{"formula": "rock-salt InTe", "xc": "DFT-PBEsol", "average volume per atom [Å3/atom]": 29, "experiment": "volume 29.22 Å³/atom (diffraction)"}
{"formula": "C2 Nb1 Ti1", "sg": "P4/mmm", "xc": "DFT (r2SCAN)", "average volume per atom [Å3/atom]": 11}
{"formula": "Ta3MoWC5", "sg": "Imm2", "xc": "DFT-PBE", "average volume per atom [Å3/atom]": 11}
{"formula": "NaLiTa2O6", "sg": "R3", "xc": "DFT (LDA)", "average volume per atom [Å3/atom]": 11}
{"formula": "ilmenite-type LiNbO3", "sg": "R-3", "xc": "DFT-PBEsol", "average volume per atom [Å3/atom]": 11, "experiment": "volume 11.26 Å³/atom (diffraction)"}
{"formula": "N1 Nb1", "sg": "I4_1md", "xc": "DFT (r2SCAN)", "average volume per atom [Å3/atom]": 11, "experiment": "N1 Nb1 (Fm-3m): volume 10.57 Å³/atom (diffraction)"}
{"formula": "LaScBr4Cl2", "sg": "Pm", "xc": "DFT-PBEsol", "average volume per atom [Å3/atom]": 29}
{"formula": "Al3 As3 In1 P1", "sg": "Pm", "xc": "PBE+D3(BJ)", "average volume per atom [Å3/atom]": 23}
{"formula": "Mg2 S1 Te1", "sg": "P3m1", "xc": "DFT (r2SCAN)", "average volume per atom [Å3/atom]": 28}
{"formula": "Hf1 O8 Ti1 W2", "sg": "P1", "xc": "DFT (r2SCAN)", "average volume per atom [Å3/atom]": 11}
{"formula": "α-quartz SiO2", "sg": "P3_121", "xc": "non-SCC DFTB (tight binding)", "average volume per atom [Å3/atom]": 12, "experiment": "volume 12.56 Å³/atom (diffraction)"}
{"formula": "Ga1 Li1 S4 V1", "sg": "Imma", "xc": "MACE-MPA-0 (machine-learned potential)", "average volume per atom [Å3/atom]": 19}
{"formula": "Hf3 N8 Sn3", "sg": "R-3m", "xc": "PET-OMat-S (machine-learned potential)", "average volume per atom [Å3/atom]": 14}
{"formula": "Ge2 O6 Sn1", "sg": "C2", "xc": "DFT-PBEsol", "average volume per atom [Å3/atom]": 15}
{"formula": "K3 Na1 O8 Te2", "sg": "P-3m1", "xc": "MACE-MPA-0 (machine-learned potential)", "average volume per atom [Å3/atom]": 19}
{"formula": "Ge2 Pb1 Sn1", "sg": "P3m1", "xc": "PET-OMAD-S (machine-learned potential)", "average volume per atom [Å3/atom]": 30}
{"formula": "Cu1 In1 Ni1", "sg": "P3m1", "xc": "MACE-MPA-0 (machine-learned potential)", "average volume per atom [Å3/atom]": 15}
{"formula": "C4 Cr1 Nb5 Ti1 W1", "sg": "Pm", "xc": "PET-OMat-S (machine-learned potential)", "average volume per atom [Å3/atom]": 13}
{"formula": "Ta2WNb2MoC3N3", "sg": "Cm", "xc": "DFT (r2SCAN)", "average volume per atom [Å3/atom]": 11}
{"formula": "S1 Se3 Zn4", "sg": "Pm-3m", "xc": "DFT (r2SCAN)", "average volume per atom [Å3/atom]": 18}
{"formula": "Co2FeSi", "sg": "Fm-3m", "xc": "MACE-MPA-0 (machine-learned potential)", "average volume per atom [Å3/atom]": 11}
{"formula": "Mg1 O8 Rh4 Zn1", "sg": "F-43m", "xc": "DFT-PBE", "average volume per atom [Å3/atom]": 11}
{"formula": "PbFCl-type BaFCl", "xc": "WC", "average volume per atom [Å3/atom]": 23, "experiment": "volume 23.25 Å³/atom (diffraction)"}
{"formula": "Co1 Ni1 Si1 Sn1", "sg": "P4mm", "xc": "DFT (LDA)", "average volume per atom [Å3/atom]": 13}